Calculated properties

| Crystal | Symmetry | Theory | Result | measured |
|---|---|---|---|---|
| orthorhombic caesium uranate | Pnma | HSE06 | computed least direct gap 3.91 eV | - |
| triclinic ordered CuGaAl2Te0.5S4.5 | P1 | HSE06 | computed least direct gap 2.94 eV; computed band gap with spin-orbit coupling 2.93 eV | - |
| orthorhombic Sr3BeO4 | Pbcm | HSE06 | computed least direct gap 5.05 eV; computed band gap with spin-orbit coupling 5.05 eV | - |
| orthorhombic ordered Mg0.5Cd0.5S | Pna2_1 | HSE06 | computed least direct gap 3.32 eV; computed band gap with spin-orbit coupling 3.29 eV; density 3.47 g/cm³; energy above competing phases 7 meV/atom | - |
| cubic MgTiN2 | Fd-3m | HSE06 | computed least direct gap 1.00 eV; density 4.30 g/cm³; energy above competing phases -120 meV/atom | - |
| orthorhombic lead aluminate | Ama2 | r²SCAN | computed least direct gap 4.24 eV | - |
| rhombohedral Sr5PtSe4 | R-3m | r²SCANh | computed least direct gap 2.54 eV; computed band gap with spin-orbit coupling 2.14 eV; density 5.18 g/cm³; energy above competing phases 49 meV/atom | - |
| orthorhombic BaBi2O6 | Pnma | HSE06 | computed least direct gap 1.62 eV; computed band gap with spin-orbit coupling 1.65 eV; density 7.79 g/cm³; energy above competing phases 61 meV/atom | BaBi2O6 (P-31m): optical gap 2.6 eV (diffuse reflectance), optical gap 1.93 eV (diffuse reflectance) |
| cubic ZnBeO2 | Ia-3d | HSE06 | computed least direct gap 3.97 eV | - |
| monoclinic Li2CoN | C2/m | HSE06 | computed least direct gap 0.83 eV | - |
| monoclinic LiCuZn4Al2O8 | Pm | HSE06 | computed least direct gap 2.41 eV | - |
| tetragonal ordered Sr0.2Ca0.8O | I4/m | r²SCAN | computed least direct gap 4.11 eV | - |
| orthorhombic Cs4SnSe4 | Pnma | HSE06 | computed least direct gap 2.74 eV; computed band gap with spin-orbit coupling 2.66 eV | - |
| CsAgTe | P213 | HSE06 | computed least direct gap 2.06 eV; computed band gap with spin-orbit coupling 1.77 eV | - |
| hexagonal boron monoarsenide | P6_3mc | HSE06+D3 | computed least direct gap 3.52 eV; computed band gap with spin-orbit coupling 1.79 eV; density 5.41 g/cm³; energy above competing phases -16 meV/atom | BAs (F-43m): density 5.22 g/cm³; BAs (cubic (zinc blende), F-43m): band gap 1.82 eV (single crystal, 300 K, UV-visible absorption); BAs (zinc blende, F-43m): smallest direct gap 4.12 eV (300 K, spectroscopic ellipsometry) |
| orthorhombic BaSiTeSe2 | Pnma | HSE06 | computed least direct gap 2.26 eV; computed band gap with spin-orbit coupling 2.06 eV | - |